Task: estimate the PBEsol result for NaLiTaNbO6 in R3.
Answer: direction-averaged hole mass mh (harmonic mean) 2.599 mₑ

Q: What does MACE-MPA-0 (machine-learned potential) give for a 2D slab of ScInTe₃?
A: The lowest optical-branch frequency at the BZ center (negative for an imaginary mode) is 21.18 cm⁻¹.

Q: What does LDA give for GeBi2Se4 in R-3m?
A: The lowest optical-branch frequency at the BZ center (negative for an imaginary mode) is 32.55 cm⁻¹.

Q: What does PBE give for Pb3SnS4 in P4/mmm?
A: The incompressibility is 51 GPa.

Task: estimate the MACE-MPA-0 (machine-learned potential) result for ZrH2 in Fm-3m (on the lattice of TiH2).
Answer: elastic stiffness constant C11 330.2 GPa, elastic stiffness constant C12 359.1 GPa and elastic stiffness constant C44 18.35 GPa

Q: What does PBEsol give for Ta3Al5 in Pmmm (+4.5% shear strain between [010] and [001])?
A: The DOS within ~0.2 eV of EF is 0.502 states/eV per atom, the energy difference ΔE with respect to the unstrained lattice is 9.616 meV per atom and the shear component of the stress tensor is 4.266 GPa.

Q: What does PBEsol give for NiB in Cmcm (-0.75% uniaxial strain along [001])?
A: The longest B–neighbour distance in the first coordination sphere is 1.781 angstrom and the mean strain normal to the load axis is 0.265 %.

Task: estimate the PET-OMat-S (machine-learned potential) result for 21R-SiC ((0001)-plane biaxial strain: +1.6%).
Answer: atomic volume 10.8 Å³/atom
When unstrained SiC (P3m1) is measured, the volume is 10.33 Å³/atom (diffraction).

Q: What does r2SCAN give for W₂Ta₂SSe₇ in P3m1, No. 156 (remark: doubtful: it includes the strain energy of another functional's geometry)?
A: The ΔHf is -0.78 eV atom⁻¹.

Q: What does PBE give for Sn₃SeTe₂ in P3̄m1, No. 164 ((0001)-plane biaxial strain: -1.5%)?
A: The lowest optical-branch frequency at the BZ center (negative for an imaginary mode) is -52.95 cm⁻¹.

Task: estimate the PBE result for TiO₂ in P4₂/nmc, No. 137.
Answer: atomic volume 10.2 Å³/atom
When TiO2 (P42/mnm) is measured, the volume is 10.40 Å³/atom (diffraction).

Task: estimate the PBEsol result for LiFeS₂O₈ in C2/m, No. 12 ((100)-plane biaxial strain: +0.75%).
Answer: maximum site-projected spin moment 3.789 μB, energy difference ΔE with respect to the unstrained lattice 0.318 meV per atom and mean in-plane stress σ∥ (positive = tensile) 0.606 GPa
When unstrained LiFeS2O8 (P21/c) is measured, the ordered moment is 4.33 μB (for Fe, 1.85 K, neutron powder diffraction).

Task: estimate the PET-OMat-S+D3(BJ) (machine-learned potential) result for Pb₃HgS₃Se in Pm, No. 6.
Answer: atomic volume 31.4 Å³/atom

Task: estimate the PBE+D3(BJ) result for HfSnS4 in P-3m1 (+1.6% biaxial strain in the (0001) plane, other dimensions held) (remark: without LO-TO splitting).
Answer: highest-frequency Γ mode without LO–TO splitting 344 cm⁻¹

Task: estimate the PET-MAD-S 1.6 (machine-learned potential) result for ordered PbSe₀.₇₅Te₀.₂₅ in C2/m, No. 12 ((100)-plane biaxial strain: -0.75%).
Answer: atomic volume 30.8 Å³/atom

Task: estimate the rev-vdW-DF2 result for PtPdSe4 in P21/c (+2% uniaxial strain along [001]).
Answer: atomic volume 22.2 Å³/atom

Q: What does r2SCAN+rVV10 give for fcc Ni?
A: The elastic Debye temperature θD is 520.6 K.
Measurements on it find a Debye temperature of 375 K (coarse-grained).

Task: estimate the PBE result for HfNiGe in F-43m (-2% biaxial strain in the (001) plane).
Answer: energy difference ΔE with respect to the unstrained lattice 12.17 meV per atom and mean in-plane stress σ∥ (positive = tensile) -5.836 GPa

Q: What does MACE-MPA-0 (machine-learned potential) give for La₂ZnMo₃O₁₀ in I4̄m2, No. 119?
A: The elastic stiffness constant C44 is 26.82 GPa, the VRH Poisson's ratio is 0.333, the polycrystalline longitudinal sound velocity is 5.083 km/s, the speed of sound (shear waves, polycrystal) is 2.544 km/s and the elastic Debye temperature θD is 355.0 K.

Task: estimate the MACE-MPA-0 (machine-learned potential) result for Sr₂BiNbSe₆ in P4/mmm, No. 123.
Answer: atomic volume 30.9 Å³/atom

Task: estimate the PBEsol result for Ge₂HfZrO₆ in P4/mmm, No. 123.
Answer: ΔHf -2.12 eV atom⁻¹

Task: estimate the PBE+D3(BJ) result for ordered W₀.₂₅Mo₀.₇₅S₂ in Imm2, No. 44.
Answer: ΔHf -0.99 eV atom⁻¹

Q: What does PBE give for LiCoAl₂ in Fm3̄m, No. 225?
A: The DOS within ~0.2 eV of EF is 0.557 states/eV per atom, the mean carrier speed at the Fermi energy is 5.176 10⁵ m/s, the Hill shear modulus is 70.01 GPa, the Hill-averaged Young's modulus is 173.1 GPa, the elastic stiffness constant C11 is 160.4 GPa and the elastic stiffness constant C12 is 83.68 GPa.

Task: estimate the r2SCAN result for a 2D slab of CrTaS₄ (remark: not the ground state).
Answer: net spin moment 0.49 Bohr magnetons per atom